AgAsSe2 (space group R-3m)
functional: r2SCAN+rVV10
V/N: 21 Å³/atom
experimental value: volume = 22.54 Å³/atom (diffraction)